Computed values

## Mo3VSi4 (space group Pmmm)
r²SCAN results
volumetric mass density: 6.762 g cm⁻³
average nearest-neighbour interatomic distance: 2.503 Å
cell parameter a: 3.269 Å
b: 4.439 Å
lattice parameter c: 7.635 Å
⟨d⟩ from the Mo site to its 12 NNs: 2.737 Å

## Ga3Al2BAs6 (space group P3m1)
r²SCAN results
remark: without LO-TO splitting
highest Γ-point phonon frequency: 639 cm-1

## GeSc2S4 (space group R3m)
r2SCAN+rVV10 results
remark: without LO-TO splitting
highest Γ-point phonon frequency: 375 cm-1

## Mg2Au2Ga (space group C2/m)
rev-vdW-DF2 results
DOS within ~0.4 eV of EF: 0.285 states/eV per atom

## NaInSe2 (space group R3m)
PBEsol results
lowest Γ-point phonon frequency excluding acoustic modes (imaginary reported as negative): 92.48 cm-1
isotropic average of the lattice thermal conductivity tensor at room temperature: 1.790 W/(m·K)
phonon thermal conductivity κph in the plane normal to c at room temperature: 2.198 W/(m·K)
lattice thermal conductivity parallel to c (300 K): 0.975 W/(m·K)
average κL at room temperature (isotopically pure): 1.797 W/(m·K)

## Ta10CoRh (space group I4/mmm)
PET-OMat-S (machine-learned potential) results
B0: 197 GPa

## FePt4Ni4 (space group I4/mmm)
BLYP results
net spin moment: 0.7 Bohr magnetons per atom

## CrIr (space group Pmma)
r²SCAN results
mean atomic volume: 13 Å³ per atom

## Nb2WMo9 (space group Immm)
HSE06 results
remark: doubtful
mixing enthalpy with respect to Immm NbMo3 and Immm WMo3: -4.668 meV atom⁻¹

## MgTi2C (space group R3m)
LDA results
DOS within ~0.2 eV of EF: 0.724 states/eV per atom
average Fermi velocity: 2.609 10⁵ m/s

## Ru2Si3 (space group I4/mmm)
HSE06 results
DOS within ~0.2 eV of EF: 0.231 states/eV per atom
spin polarization ratio near the Fermi energy: 41.39 %
max. atomic spin moment ms: 0.738 μB

## NbIrCo2 (space group P4/mmm), -0.8% (110) biaxial strain
PET-OMat-S (machine-learned potential) results
mean atomic volume: 13 Å³ per atom

## CuGaSeS (space group Cc)
HSE06 results
theoretical energy band gap: 1.8 eV
experiment: CuGaSeS (I-42d): band gap = 2.08 eV (experimental value quoted from Samanta)

## LaScP (space group I4/mmm)
r²SCAN results
remark: without LO-TO splitting
highest Γ-point phonon frequency: 267 cm-1

## Al2ZrO5 (space group Cmcm), +0.5% (001) biaxial strain
sX-LDA results
theoretical smallest direct gap: 6.473 eV

## SnSi4C5 (space group I-4)
PBEsol results
polycrystalline shear wave velocity: 6.096 km/s
Debye temperature from elastic constants: 893.0 K

## VSiGe (space group P3212)
LDA results
formation energy: -0.4 eV per atom

## Sc6Al2CN (space group Fm-3m), +1.2% strain applied along the [111] axis
r2SCAN+rVV10 results
DOS within ~0.2 eV of EF: 0.316 states/eV per atom
strain energy Es: 1.630 meV atom⁻¹
axial stress under uniaxial loading (tensile positive): 2.545 GPa

## LiCdSeI (space group R3m)
HSE06 results
mean atomic volume: 31 Å³ per atom

## Sc2Au3Ag (space group P4mm)
r²SCAN results
DOS within ~0.2 eV of EF: 0.320 states/eV per atom
VRH shear modulus G: 50.86 GPa
modulus of elasticity (Hill average): 133.9 GPa
elastic stiffness c11: 153.9 GPa
elastic stiffness c12: 109.4 GPa
elastic stiffness c13: 87.33 GPa

## Co2Ni2GeTi (space group P4mm)
MACE-MPA-0 (machine-learned potential) results
remark: doubtful: it relaxed to a cell whose proportions differ from the given one's by over 8%
lowest Γ-point phonon frequency excluding acoustic modes (imaginary reported as negative): 122.8 cm-1

## MgSrNF (space group R3m)
HSE06 results
remark: doubtful: two programs disagree under PBEsol
lattice parameter c: 20.75 Å

## CdSiN2 (space group R-3m)
r²SCAN results
formation energy: 0.3 eV per atom

## α-Bi2SeO5 (space group Aem2), +1.6% biaxial strain in the (100) plane
HSE06+D3(BJ) results
theoretical energy band gap: 4.0 eV